Calculated properties

formula & symmetry & case & method & remark & result & lab value \\
\hline
O4 Sn1 Zn2 & I$\bar{4}$2m, no. 121 & - & HSE & doubtful: it includes the strain energy of another functional's geometry & formation energy -1.43 eV/atom & - \\
Be1 Cd1 Hg1 Te3 & P3m1, no. 156 & - & PET-OMat-S (machine-learned potential) & - & lowest optical phonon at the zone centre (negative if imaginary) 23.83 cm⁻¹; mean lattice thermal conductivity at 300 K 1.251 W/(m K); lattice thermal conductivity across the c axis at 300 K 1.400 W/(m K); lattice thermal conductivity along the c axis at 300 K 0.951 W/(m K); mean lattice thermal conductivity at 300 K with a single isotope of each element 1.259 W/(m K) & - \\
Ir1 Si5 Ti2 & C222, no. 21 & - & GGA-PBEsol & - & volume 13.5 Å³/atom & - \\
alpha-Sb$_2$Te$_3$ & - & -1.6% [1$\bar{1}$00] uniaxial strain & DFT-LDA & - & volume 31.2 Å³/atom & unstrained Sb2Te3 (R-3m): volume 31.97 Å³/atom (302 K, diffraction) \\
Cu2 Pt3 Sr1 & P6/mmm, no. 191 & - & r²SCAN & - & density 12.72 g/cm³; mean distance to the nearest neighbour 2.671 Å; lattice constant a 5.425 Å; lattice constant c 4.097 Å; mean distance from the Sr site to its 18 nearest neighbours 3.310 Å & - \\
Cu1 Mg2 Sc3 & P4/mmm, no. 123 & - & MS-PBEl & - & density of states within about 0.2 eV of the Fermi level 0.809 states/eV per atom & - \\
SrZn2O3 & Immm & - & r²SCAN+D3(BJ) & - & theoretical band gap 1.89 eV & - \\
SrSnO3 & Cmcm & -1.6% uniaxial strain along [100] & r²SCAN & - & volume 13.1 Å³/atom & unstrained SrSnO3 (Pnma): volume 13.13 Å³/atom (diffraction) \\
BaSrPdGa & R3m & - & HSE & without LO-TO splitting & highest zone-center phonon 163 cm-1 & - \\
ScTiAl4 & F-43m & on the lattice of ScHfAl4 & HSE & without LO-TO splitting & highest zone-center phonon 490 cm-1 & - \\
H6 Ir1 K1 Pb1 & P3m1, no. 156 & - & DFT-LDA & doubtful & hole mass (harmonic mean over directions) 1.031 m_e & - \\
Zr2ZnN & Cmcm & - & r²SCAN & - & formation energy -1.15 eV/atom & - \\
Sc3InN4 & Pm-3m & at 5 GPa & GGA-PBEsol & - & volume 11.3 Å³/atom & - \\
CaTaVO6 & Cm & - & GGA-PBEsol & - & highest zone-centre vibration of the computed cell 889.7 cm⁻¹ & - \\
Cr1 Mo1 Pt8 V2 & Fmmm, no. 69 & - & PBEsol+SOC & not the ground state & density of states within about 0.4 eV of the Fermi level 0.797 states/eV per atom; largest spin moment on one atom 1.849 μB; largest orbital moment on one atom, in size 0.115 μB & - \\
Ca1 Cs2 F2 H2 & I4/mmm, no. 139 & pressurized to 1 GPa & optB88-vdW & - & lowest optical phonon at the zone centre (negative if imaginary) 56.05 cm⁻¹ & - \\
Cs2 F6 Na1 Rh1 & Fm$\bar{3}$m, no. 225 & - & r²SCAN & - & formation energy -2.65 eV/atom & - \\
ordered Cd$_{0.5}$Zn$_{0.5}$SiSbP & C2, no. 5 & - & DFT-LDA & - & hole mass (harmonic mean over directions) 0.168 m_e; energy of mixing from CdZnSi2P4 and CdZnSi2Sb4 in the I-4 structure 61.95 meV/atom & - \\
Ga2AlBP4 & P3m1 & -1.5% biaxial strain in the (10-10) plane & DFT-LDA & - & theoretical smallest direct gap 0.566 eV & - \\
Bi1 In2 Sb1 Se4 & P2/m, no. 10 & +1.6% biaxial strain parallel to (001) & r²SCAN & - & volume 28.2 Å³/atom & - \\
Ba1 F6 Si1 & R$\bar{3}$m, no. 166 & ε = +3% along [0001], all other strain components zero & HISS & - & theoretical smallest direct gap 11.16 eV; energy relative to the unstrained cell 4.063 meV/atom; uniaxial stress, positive in tension 3.061 GPa & - \\
Pd2In3 & P-3m1 & -1.6% biaxial strain in the (0001) plane & GGA-PBEsol & doubtful: the k-mesh, or the interpolation on it, may be too coarse & energy relative to the unstrained cell 5.390 meV/atom; mean in-plane stress, positive in tension -3.040 GPa & - \\
S6 Sb3 Sc1 & R$\bar{3}$, no. 148 & - & SevenNet-l3i5 (machine-learned potential) & - & shear modulus (Hill average) 12.01 GPa; Young's modulus (Hill average) 31.18 GPa; elastic constant C11 35.85 GPa; elastic constant C12 16.34 GPa; elastic constant C13 20.34 GPa; elastic constant C33 50.72 GPa & - \\
C1 N5 Nb6 & P$\bar{3}$m1, no. 164 & - & PET-OMat-S (machine-learned potential) & - & volume 11.2 Å³/atom & - \\
Ge1 Mg2 S4 & Fd$\bar{3}$m, no. 227 & - & ωB97X & - & theoretical band gap 5.94 eV & - \\
Ca2 Cd1 P2 & P3m1, no. 156 & - & PET-OMat-S (machine-learned potential) & without LO-TO splitting & highest zone-center phonon 301 cm-1 & - \\
Cs2 Ge1 Te4 Zn1 & I$\bar{4}$2m, no. 121 & - & r²SCAN & - & volume 37.9 Å³/atom & - \\
ScInN2 & P3m1 & - & DFT-LDA & - & theoretical smallest direct gap 1.616 eV & - \\
1T-HfS$_2$ & P$\bar{3}$m1, no. 164 & pressurized to 6 GPa & HSE06+D3(BJ) & - & theoretical smallest direct gap 2.416 eV & - \\
Be2 Cd1 S5 Zn2 & R3m, no. 160 & - & DD-r²SCANH & - & theoretical smallest direct gap 3.851 eV & - \\
Al4 Mg1 Sr1 & P6/mmm, no. 191 & -1% [11$\bar{2}$0] uniaxial strain & rVV10 & doubtful: the k-mesh, or the interpolation on it, may be too coarse & energy relative to the unstrained cell -0.028 meV/atom; uniaxial stress, positive in tension 0.107 GPa & - \\
Sn2S2SeTe & P3m1 & on the lattice of Zr2S2SeTe & LDA+SOC & - & density of states within about 0.2 eV of the Fermi level 0.228 states/eV per atom & - \\